At the the Bethe-Salpeter equation for an X-ray absorption spectrum (on r²SCAN's bands) level, tetragonal In$_{2}$AsP (P$\bar{4}$m2) shows a P K-edge XANES first-peak cross section (BSE) of 0.28 Mb.

At the r²SCAN level, orthorhombic YFeAl$_{4}$ (Pmma) shows a mean atomic volume of 17.1 Å³/atom.

At the r²SCAN, with independent particles level, Fe5Co4Ge (R-3m) shows a film k at 365 nm of 3.03 and an index of refraction of the film at 365 nm of 2.44.

At the GGA-PBEsol level, LiCu2Si (Fm-3m) shows a ρ(300 K) of 5.2 μΩ cm.

According to r²SCAN, orthorhombic Ti$_{6}$C$_{4}$As (Cmcm) has a volumetric mass density of 5.21 g/cm³, an E$_{hull}$ (compound itself excluded from the hull) of -24 meV/atom, a cohesive energy per atom of 6.61 eV per atom and a DOS at the Fermi level of 0.22 per eV per atom.

According to r²SCAN, AlTaO4 (C2/m) has a static ε$_{r}$ of 11.1.

At the r²SCAN level, orthorhombic Hf$_{3}$PtN (Pnma) shows a volumetric mass density of 14.79 g/cm³, an E$_{hull}$ (compound itself excluded from the hull) of 45 meV/atom, a cohesive energy per atom of 7.23 eV per atom and a DOS at the Fermi level of 0.35 per eV per atom.

At the strained cells' stresses (r²SCAN+rVV10) level, Cd5TeSe4 (P3m1) shows a longitudinal elastic constant c$_{l}$ (input to AMSET) of 69 GPa.

At the r²SCAN with the gap of HSE06, with independent particles level, orthorhombic SrBi$_{4}$Ti$_{4}$O$_{15}$ (Cmcm) shows a film k at 532 nm of 0.00 and an index of refraction of the film at 532 nm of 2.50.

According to Boltzmann equation in r²SCAN+rVV10, 2H-WSe$_{2}$ (P6$_{3}$/mmc) (temperature: 300) has a BTE-calculated mean phonon thermal conductivity κ$_{ph}$ at 300 K using the r²SCAN functional of 39.32 W/m-K, a minimum over directions of the lattice thermal conductivity κ$_{l}$ at 300 K from r2SCAN Boltzmann transport of 2.73 W/m-K, a ratio of κ$_{L}$ in the most conductive direction to that in the least conductive at 300 K (Boltzmann transport, r²SCAN) of 21.08, an average relative linewidth ⟨Γ/ω⟩ at 300 K from the r2SCAN phonon Boltzmann equation of 0.21 % and a relative coherence contribution to the lattice thermal conductivity at 300 K (BTE, r2SCAN) of 0.08 %. As measured, WSe2 (P63/mmc) has a thermal conductivity of 2.45 W/(m K) (along c, 295 K, time-domain thermoreflectance).

At the strained cells' levels (r²SCAN, without spin-orbit coupling) level, trigonal Cd$_{2}$SeS (P3m1) shows a deformation potential Ξ of the conduction band of 4.1 eV.

According to phonons alone in r²SCAN, at 300 K, tetragonal ScHf$_{2}$Sb (P4$_{2}$/mmc) has a r2SCAN electron mean free path at 300 K of 2.0 nm.